L12 scandium trialuminide [Pm-3m] was studied in revPBE, where its K_0 equals 84 GPa. In experiments on it, the bulk modulus is 99 GPa (L1_2, 298 K).
Within PET-MAD, Reuss's bound at 300 K, on a structure that the potential relaxed and DFT didn't, calcite-type magnesium carbonate is found to have a K_0 of 100 GPa. Experiment gives MgCO3 (R-3c) a bulk modulus of 107 GPa (calcite structure, powder, 300 K, high-pressure energy-dispersive XRD).
monoclinic indium orthotantalate was studied in r2SCAN, where its K_0 equals 190 GPa. Experimentally, InTaO4 (P2/c) has a bulk modulus of 179 GPa (wolframite).
Within rev-vdW-DF2, chalcopyrite CdGeAs2 [I-42d] is found to have a K_0 of 55 GPa. In the lab, it shows a bulk modulus of 69.7 GPa.
Fe₂Ca₃Si₃O₁₂ [Ia-3d] was studied in r2SCAN+D3, where its K_0 equals 158 GPa. Experiment gives it a bulk modulus of 159 GPa (garnet, 300 K, natural sample, K' fixed at 4, high-pressure compression).
Within optB86b-vdW, FeBaSi₄O₁₀ [P4/ncc] is found to have a K_0 of 85 GPa. Experiment gives FeBaSi4O10 (P4/ncc) a bulk modulus of 62 GPa (gillespite I (tetragonal), single crystal, isothermal, static compression).
alpha-strontium orthophosphate [R-3m] was studied in r2SCAN, where its K_0 equals 96 GPa. In the lab, it shows a bulk modulus of 89.5 GPa (powder, room-temperature synchrotron XRD in multianvil press to 20 GPa).
monoclinic lanthanum orthophosphate was studied in MS2, Reuss's bound, as under hydrostatic pressure, where its K_0 equals 110 GPa. Measurements on LaPO4 (P21/c) find a bulk modulus of 99 GPa (monazite).
Tl2Cd2(SO4)3 [P213] was studied in SCAN, where its K_0 equals 42 GPa.
VNaSi₂O₆ pyroxene was studied in PBE0, where its K_0 equals 121 GPa. Experimentally, it has a bulk modulus of 114.7 GPa (single crystal, single-crystal XRD in diamond-anvil cell to 11 GPa).
bcc chromium metal was studied in HSEsol, where its K_0 equals 110 GPa. Experiment gives Cr (Im-3m) a bulk modulus of 160.1 GPa (293 K).
Within PBEsol, rock salt caesium hydride [Fm-3m] is found to have a K_0 of 10 GPa. In experiments on CsH (Fm-3m), the bulk modulus is 8 GPa (powder, high-pressure X-ray diffraction).
Within r2SCAN, Reuss's bound at 300 K, beryllium aluminum oxide [Pnma] is found to have a K_0 of 226 GPa. Experimentally, BeAl2O4 (Pnma) has a bulk modulus of 242 GPa.
Within r2SCAN, LaPdBi [F-43m] is found to have a K_0 of 76 GPa.
Within RPA, lead(II) chromate [P2₁/c] (r2SCAN-optimized structure) is found to have a K_0 of 54 GPa. In the lab, it shows a bulk modulus of 57 GPa (powder, 295 K, X-ray diffraction in a diamond cell).
tetragonal calcium tungsten oxide was studied in RPBE, where its K_0 equals 61 GPa. Measurements on CaWO4 (I41/a) find a bulk modulus of 74 GPa (scheelite, powder, ADXRD in diamond-anvil cell).